DFT results

| Compound | Symmetry | System | Theory | Remark | Result | measured |
|---|---|---|---|---|---|---|
| ZnMg3O4 | No. 164 | P-3m1 site ordering, fraction of unlike pairs = 50% | GGA-PBE | - | energy difference ΔE with respect to the P-6m2 ordered configuration -0.229 meV/atom | - |
| CaF2-type cobalt disilicide | - | - | rSCAN | - | volume 13 Å³ per atom | volume 12.87 Å³/atom (diffraction) |
| Ruddlesden-Popper Sr2SnO4 | I4/mmm | +2.4% biaxial strain in the (100) plane | rigid-ion Morse (force field) | without LO-TO splitting | maximum zone-center phonon frequency (no LO-TO splitting) 782 cm-1 | - |
| spherocobaltite (cobaltous carbonate) | - | uniaxial strain ε = +1.5% along [0001] | HSE | - | theoretical band gap 4.6 eV | - |